{"formula": "SnSb2Te4", "sg": "R-3m", "case": "-1.2% [11-20] uniaxial strain", "xc": "vdW-DF2", "theoretical lowest direct bandgap [eV]": 0.177}
{"formula": "chalcopyrite silver gallium selenide", "sg": "I-42d", "case": "using the NaGaSe2 cell parameters", "xc": "PBEsol", "remark": "doubtful: the gap is so narrow that the bands may be crossed or inverted", "theoretical lowest direct bandgap [eV]": 0.024, "measured": "unstrained AgGaSe2 (I-42d): band gap = 1.83 eV (direct)"}
{"formula": "ordered GeS0.5Se0.5", "sg": "Pmn2_1", "case": "+2.4% isotropic strain within the (010) plane", "xc": "HSE06@PBE", "theoretical lowest direct bandgap [eV]": 1.744, "measured": "unstrained GeS0.5Se0.5 (alloy, Pnma): smallest direct gap = 1.38 eV (polarised absorption and photoreflectance)"}
{"formula": "zinc-blende Si0.5Ge0.5", "case": "+2% [111] uniaxial strain", "xc": "GFN1-xTB (tight binding)", "theoretical lowest direct bandgap [eV]": 1.791}
{"formula": "WTiSe5", "sg": "Pmn2_1", "case": "P = 2.5 GPa", "xc": "HSE06", "theoretical lowest direct bandgap [eV]": 1.219}
{"formula": "ordered Cd0.5Zn0.5S", "sg": "P3m1", "case": "+2.4% biaxial strain in (10-10), no Poisson relaxation", "xc": "revPBE", "theoretical lowest direct bandgap [eV]": 1.206}
{"formula": "TaVO5", "sg": "P21/m", "xc": "HSE06", "theoretical lowest direct bandgap [eV]": 3.641}
{"formula": "wurtzite beryllium telluride", "sg": "P6_3mc", "case": "-3.6% biaxial strain in (0001), no Poisson relaxation", "xc": "GW (G0W0@LDA)", "theoretical lowest direct bandgap [eV]": 3.964, "measured": "unstrained BeTe (F-43m): smallest direct gap = 4.1 eV (298 K)"}
{"formula": "Heusler SnFe2Ti", "xc": "PBE", "remark": "doubtful: the gap is so narrow that the bands may be crossed or inverted", "theoretical lowest direct bandgap [eV]": 0.056}
{"formula": "Al2AsPO8", "sg": "P222", "case": "-0.8% isotropic strain within the (100) plane", "xc": "PBE0@PBE", "theoretical lowest direct bandgap [eV]": 6.309}
{"formula": "BaPSe3", "sg": "P2_1/c", "case": "+0.8% [001] uniaxial strain", "xc": "PBE", "theoretical lowest direct bandgap [eV]": 2.175}
{"formula": "ordered PbS0.2Te0.8", "sg": "I4/mmm", "case": "+1% isotropic strain within the (001) plane", "xc": "HSE06", "theoretical lowest direct bandgap [eV]": 0.790}